Computed values

PBEsol, at 300 K with vibrations gives MnP-type RhAs a V(300 K) from PBEsol including phonons of 15.45 Å³/atom. In the lab, it shows a volume of 15.09 Å³/atom (diffraction).
PBEsol, at 300 K with vibrations gives HgIn3Sb3Te in R3m a V(300 K) from PBEsol including phonons of 34.85 Å³/atom.
PBEsol, at 300 K with vibrations predicts that CoTi2S4 in Fd-3m has a V(300 K) from PBEsol including phonons of 16.76 Å³/atom.
PBEsol, at 300 K with vibrations predicts that KSmO2 in R-3m has a V(300 K) from PBEsol including phonons of 17.03 Å³/atom.
PBEsol, at 300 K with vibrations predicts that Mo5GaGe2 in I4/mcm has a V(300 K) from PBEsol including phonons of 14.90 Å³/atom.
PBEsol, at 300 K with vibrations predicts that ThTiO4 in I41/amd has a V(300 K) from PBEsol including phonons of 14.74 Å³/atom.
PBEsol, at 300 K with vibrations predicts that Th2CN in I41/amd has a V(300 K) from PBEsol including phonons of 17.94 Å³/atom.
PBEsol, at 300 K with vibrations predicts that Zr5Sn4 in P63/mcm has a V(300 K) from PBEsol including phonons of 21.83 Å³/atom.
PBEsol, at 300 K with vibrations predicts that LaRu4Sb12 in Im-3 has a V(300 K) from PBEsol including phonons of 23.61 Å³/atom.
PBEsol, at 300 K with vibrations predicts that NaTbTl4Pb2 in I4/mmm has a V(300 K) from PBEsol including phonons of 27.44 Å³/atom.
PBEsol, at 300 K with vibrations predicts that NbNi5Ga4 in P-3m1 has a V(300 K) from PBEsol including phonons of 12.58 Å³/atom.
PBEsol, at 300 K with vibrations predicts that Mg2Ir3Ge in P63/mmc has a V(300 K) from PBEsol including phonons of 15.98 Å³/atom.